Computed values

Within r2SCAN meta-GGA, In3NAs2 (space group Imm2) is found to have a lattice constant a of 4.042 Å, a lattice constant b of 12.26 Å, a lattice constant c of 5.678 Å, a density of 5.998 g/cm³ and a mean distance to the nearest neighbour of 2.338 Å.
orthorhombic TaNbO5 (space group #31) ((001)-plane biaxial strain: +3%) was studied in HSE06@PBE, where its calculated band gap equals 4.15 eV.
Within r2SCAN meta-GGA, orthorhombic KTlAl2Cl8 (space group #65) (remark: doubtful: it includes the strain energy of another functional's geometry) is found to have an energy of formation of -1.66 eV/atom.
monoclinic SnGeSiN4 (space group #8) was studied in DFT (PBEsol), where its hole mass (harmonic mean over directions) equals 0.651 m_e.
orthorhombic HfTiN (space group #65) was studied in DFT (PBEsol), where its longest distance from N to its first shell of neighbours equals 2.212 Å.
Within PET-OMat-S+D3(BJ) (machine-learned potential), YScAlN3 (space group P3m1) (+1.6% uniaxial strain along [1-100]) is found to have an energy relative to the unstrained cell of 2.320 meV/atom and a uniaxial stress, positive in tension of 4.074 GPa.
Within DFT (PBEsol), rhombohedral Ba4HfO6 (space group #167) ((0001)-plane biaxial strain: -0.5%) is found to have a calculated smallest direct gap of 3.052 eV.
Within DFT (PBEsol), orthorhombic ordered AlAs0.75Sb0.25 (space group #25) is found to have a mean electron mass of 0.20 m_e.
y-Y2Si2O7 was studied in r2SCAN+D3(BJ), where its energy of formation equals -3.54 eV/atom.
Within DFT (PBEsol), monoclinic Cd4SSeTe2 (space group #6) ((001)-plane biaxial strain: +1.2%) is found to have an energy relative to the unstrained cell of 1.544 meV/atom and a mean in-plane stress, positive in tension of 0.766 GPa.
RbLaAsCl (space group R3m) (-1% biaxial strain in the (0001) plane) was studied in PBE+D3(BJ), where its volume equals 33.1 Å³/atom.
orthorhombic Mn2FePd3 (space group #65) (under +1.8% shear between [100] and [001]) was studied in DFT-LDA, where its mean distance to the nearest neighbour equals 2.602 Å, its shortest distance from Fe to its first shell of neighbours equals 2.602 Å and its longest distance from Fe to its first shell of neighbours equals 2.676 Å.
Within PBE+U, MnGaNbO5 (space group C2/c) is found to have a largest spin moment on one atom of 4.630 μB.
Measurements on NiSi2 (Fm-3m) find a volume of 13.17 Å³/atom (diffraction). Within DFT (PBEsol), trigonal NiSi2 (space group #164) is found to have a volume of 12.4 Å³/atom.
rhombohedral CdSn3S2Se2 (space group #166) ((0001)-plane biaxial strain: -1%) was studied in DFT-LDA, where its energy relative to the unstrained cell equals 1.551 meV/atom and its mean in-plane stress, positive in tension equals -0.853 GPa.
Experimentally, unstrained SrC2 (I4/mmm) has a highest zone-centre phonon of 1852 cm⁻¹ (Raman). tetragonal SrC2 (+3% [110] uniaxial strain, lateral dimensions fixed) was studied in r2SCAN meta-GGA (remark: without LO-TO splitting), where its top optical phonon equals 1905 cm-1.